DFT results

C10H10Cl4N2Pt [C2/m] (at 1.5 GPa) was studied in DD-r2SCANH, where its calculated Eg^dir equals 3.157 eV.
ordered PbHgS0.5Se1.5 [R3m] was studied in hybrid DFT (HSE06), where its calculated Eg^dir equals 1.042 eV.
C3H9ClSn [P21/m] was studied in CAM-B3LYP, where its calculated Eg^dir equals 8.977 eV.
Within DFT (r2SCAN), Ba4Zr3S10 [I4/mmm] (+3% uniaxial strain along [110], other dimensions held) is found to have a calculated Eg^dir of 1.126 eV.
Within hybrid DFT (HSE06), LaTaN2O [P4mm] is found to have a calculated Eg^dir of 1.902 eV. In the lab, LaTaN2O (alloy, Imma) shows a band gap of 2.0 eV (optical measurement).
ordered AlP0.4Sb0.6 [Imm2] was studied in DFT (LDA), where its calculated Eg^dir equals 0.406 eV.
Within DD-RSH-CAM, COTe [R3m] is found to have a calculated Eg^dir of 5.378 eV.
Within hybrid DFT (HSE06), KO [Cmce] (-1.5% uniaxial strain along [100]) is found to have a calculated Eg^dir of 4.129 eV, an orientationally averaged effective hole mass (harmonic average) of 3.974 m_0, a total energy per atom referenced to zero strain of 0.884 meV atom⁻¹ and a uniaxial stress σ (positive in tension) of -0.816 GPa.
Within B3PW91, open-framework Si (Si24) [Cmcm] (+1.12% shear strain between [010] and [100]) is found to have a calculated Eg^dir of 1.592 eV. Experimentally, unstrained Si (Cmcm) has a smallest direct gap of 1.51 eV (single crystal, optical absorption).
Within hybrid DFT (HSE06), InSbS2 [R3m] (+1.5% biaxial strain in the (0001) plane, other dimensions held) is found to have a calculated Eg^dir of 0.950 eV and an orientationally averaged effective hole mass (harmonic average) of 0.518 m_0.
Within r2SCAN+D3(BJ), RbLiSe [P4/nmm] (+1.2% uniaxial strain along [100]) is found to have a calculated Eg^dir of 3.113 eV.
InAl5As3P3 [P3m1] (at 6 GPa) was studied in GLLB-SC, where its calculated Eg^dir equals 2.215 eV.
C4H4I2CdN2 [C2/c] was studied in DFT (LDA), where its calculated Eg^dir equals 1.798 eV.
Within LC-ωPBE, arsenic pentachloride [P21/c] (on the lattice of SbCl5) is found to have a calculated Eg^dir of 8.155 eV.
Within hybrid DFT (HSE06), SrCu2O4 [I41/a] (+1.2% shear strain between [110] and [001]) is found to have a calculated Eg^dir of 2.249 eV.
Within evGW@r2SCAN, β-Li3PO4 [Pmn21] is found to have a calculated Eg^dir of 10.34 eV. In the lab, Li3PO4 (Pnma) shows an optical gap of 8.16 eV (single crystal, 293 K, optical absorption edge at K = 100 cm-1).
Within HSE06+D3(BJ), InGa2Te3 [C2/m] is found to have a calculated Eg^dir of 1.622 eV.
Within DFT (r2SCAN), Cu2BiInSe4 [I-42m] is found to have a calculated Eg^dir of 1.107 eV.
bismuth sodium titanate [C2/m] was studied in HISS, where its calculated Eg^dir equals 4.711 eV, its Voigt–Reuss–Hill shear modulus equals 43.31 GPa, its Hill-averaged Young's modulus equals 110.0 GPa, its relative total energy (C2/c phase taken as zero) equals 18.34 meV atom⁻¹, its isotropic Poisson ratio (VRH) equals 0.269 and its aggregate compressional wave velocity VP equals 5.437 km/s. As measured, NaBiTi2O6 (alloy, R3c) has a band gap of 3.26 eV (diffuse reflectance).
Rb2LaBiS4 [P2/m] (at 1 GPa) was studied in RS-DDH, where its calculated Eg^dir equals 3.165 eV.
Within hybrid DFT (HSE06), ordered Zr0.5Ti0.5PdSi [P-4m2] is found to have a calculated Eg^dir of 1.079 eV, a Voigt–Reuss–Hill shear modulus of 65.05 GPa, a Hill-averaged Young's modulus of 171.5 GPa, a stiffness matrix element C11 of 260.7 GPa, a stiffness matrix element C12 of 82.61 GPa and a stiffness matrix element C13 of 128.6 GPa.
magnesium metagermanate [R32] was studied in AM05, where its calculated Eg^dir equals 3.275 eV. Measurements on MgGeO3 (Pbca) find an optical gap of 5.68 eV (polycrystal, 295 K, diffuse reflectance).
Within hybrid DFT (HSE06), Ga6AsSb5 [Pmm2] is found to have a calculated Eg^dir of 0.693 eV.
Ca2LuAgTe4 [P2/m] was studied in hybrid DFT (HSE06), where its calculated Eg^dir equals 1.659 eV.